PBEsol predicts that cubic MgFeTi4O8 (F-43m) has a volumetric mass density of 4.464 g cm⁻³, a mean nearest-neighbour distance of 1.966 Å, an a of 8.409 Å and an average nearest-neighbor distance at the 4-coordinate Fe site of 1.918 Å.

SevenNet-0 (machine-learned potential) gives Co5Cu3 (Fmm2) (-1% biaxial strain in the (010) plane) a cell volume per atom of 11.2 Å^3/atom.

Experimentally, BN (hexagonal (layered), P63/mmc) has a smallest direct gap of 6.42 eV (film, 300 K, photocurrent excitation spectroscopy). LDA gives h-BN (P63/mmc) (+1.5% biaxial strain in the (0001) plane) a computed smallest direct gap of 3.287 eV.

HSEsol predicts that orthorhombic ordered Ta0.25Nb0.75As0.5P0.5 (Pmm2) has a computed energy gap of 0.00 eV.

PET-OMat-S (machine-learned potential) gives monoclinic CoNiAl2 (Pm) a cell volume per atom of 12.4 Å^3/atom.

HSE06@PBE predicts that rhombohedral ordered Cd0.25Zn0.75S0.75Se0.25 (R3m) (ε_[0001] = -0.5%, uniaxial) has a computed smallest direct gap of 2.554 eV.

r2SCAN+rVV10 predicts that NbPtP2F2 (P3m1) (at 1.5 GPa) has an average DOS within approximately ±0.2 eV of the Fermi level of 0.486 states/eV per atom.

PBEsol gives tetragonal ordered Hf0.75Zr0.25S2 (P-42m) a volumetric mass density of 6.197 g cm⁻³, a mean nearest-neighbour distance of 2.504 Å, an a of 6.155 Å, a c-axis lattice parameter of 6.246 Å and an average first-shell bond length around the S site of 2.888 Å.

Experimentally, Ti3C2Si (P63/mmc) has a volume of 11.89 Å³/atom (diffraction). r²SCAN predicts that α-Ti3C2Si has a cell volume per atom of 12.0 Å^3/atom.

PBE gives orthorhombic LuGaYN3 (Imm2) (at 6 GPa) an a of 3.263 Å, a unit cell dimension b of 4.734 Å, a c-axis lattice parameter of 9.649 Å, a volumetric mass density of 8.371 g cm⁻³, a mean nearest-neighbour distance of 2.244 Å and a shortest Y–neighbor distance in the first coordination shell of 2.303 Å.

rSCAN gives monoclinic CoNi3Si4 (Pm) an average DOS within approximately ±0.2 eV of the Fermi level of 0.256 states/eV per atom.

Experimentally, CuGaI4 (I-4) at ambient pressure has a volume of 35.91 Å³/atom (diffraction). r2SCAN+D3(BJ) predicts that monoclinic CuGaI4 (P2/m) (at 1.5 GPa) has a cell volume per atom of 29.2 Å^3/atom.

Measurements on Na2Ti2Sb2O (I4/mmm) find a volume of 20.40 Å³/atom (diffraction). MACE-MPA-0 (machine-learned potential) gives tetragonal Na2Ti2Sb2O (I4/mmm) a cell volume per atom of 20.5 Å^3/atom.

MACE-MPA-0 (machine-learned potential) gives orthorhombic Co2Ni3Si10 (Immm) a cell volume per atom of 13.2 Å^3/atom.

PBE+U predicts that orthorhombic Ni2CrP2O9 (Iba2) has a maximum spin magnetic moment on a single atom of 2.300 μ_B.

LDA predicts that rhombohedral ordered LiTa0.5Nb0.5O3 (R-3) (ε_[0001] = +1.6%, uniaxial) has a strain energy per atom of 1.720 meV/atom and a σ (uniaxial, tension positive) of 3.711 GPa.